Simulation summary

Formula; Symmetry; Case; Theory; Mean atomic volume [Å^3/atom]; observed
NaSnSb; R3m; -; DFT (LDA); 29.9; -
ordered In0.5Al0.5P0.25Sb0.75; Pmm2, no. 25; -; MS1; 29.7; -
Ag2FrRbTe2; C2/m, no. 12; -; SG4; 35.2; -
Ag4Zn2InGa; Cmmm; -; DFT-PBEsol; 16.6; -
BiLa2Sb2; Immm, no. 71; -; DFT-r2SCAN; 32.2; -
AsBa2; Fm-3m, no. 225; -; PET-OMAD-S (machine-learned potential); 38.7; AsBa2 (I4/mmm): volume = 38.07 Å³/atom (diffraction)
Ca2N4SnZr; P2/m, no. 10; -; HSE12s; 13.0; -
Al5Ru; P-62m, no. 189; -; r2SCAN+rVV10; 14.5; -
BrCsF; I4/mmm, no. 139; -; SG4; 30.8; -
As2NbP2W; Cm, no. 8; -; DFT-r2SCAN; 16.5; -
Al4BSb5; R3m; -; PET-OMAD-S (machine-learned potential); 26.8; -
AgAuSn2; P4/mmm; -; PET-OMat-S (machine-learned potential); 22.5; -
Mg7Sb; P-6m2, no. 187; -; DFT-HSE06; 22.9; -
Ga4AlBN6; R3; +2% uniaxial strain along [0001]; DFT-PBEsol; 10.3; -
15R-SZn; -; ε_[1-100] = -4.5%, uniaxial; DFT-PBEsol; 18.9; unstrained SZn (15-layer polytype, R3m): volume = 19.85 Å³/atom (diffraction)
TaRh2; P63/mmc; -; optPBE-vdW; 15.6; -
ordered In0.25Ga0.5Al0.25Sb0.75As0.25; P1, no. 1; -; DFT-HSE06; 28.8; -
N2NaTa; R-3m, no. 166; -; DFT-r2SCAN; 11.9; -
NiV5; P2/m, no. 10; (001) biaxial strain, ε = +1.5%; DFT-HSE06; 12.6; -
O2SSm2; P-3m1, no. 164; -; DFT-r2SCAN; 17.7; volume = 17.64 Å³/atom (diffraction)
MnV2S6; C2/m; -; rVV10; 17.8; -
AlCuFe; P4/nmm, no. 129; -; DFT-r2SCAN; 12.3; -
Al3Ti2W; Cmmm, no. 65; -; DFT (LDA); 15.0; -
C3Si2Ti; P63mc, no. 186; -; DFT-PBEsol; 11.2; -
SrPt3Cu2; P6/mmm; -; DFT-r2SCAN; 17.4; -
ordered In0.6Ga0.4As0.8Sb0.2; R3m, no. 160; -; PET-OMAD-S (machine-learned potential); 27.2; -
Al2O4Zn; Imma, no. 74; -; r2SCAN+D4; 9.4; Al2O4Zn (Fd-3m): volume = 9.44 Å³/atom (diffraction)
CuFSrTe; P4/nmm, no. 129; ε_[100] = +2.4%, uniaxial; DFT-PBEsol; 20.1; -
AuPt5; P4/mmm, no. 123; -; DFT-r2SCAN; 15.6; -
RaAlInTe4; I222; -; DFT-r2SCAN; 38.9; -
CGe3Sn2; Cm, no. 8; -; HSE12s; 21.9; -
ordered Cd0.75Zn0.25Se; I-42m, no. 121; -; MS-PBEl; 27.7; -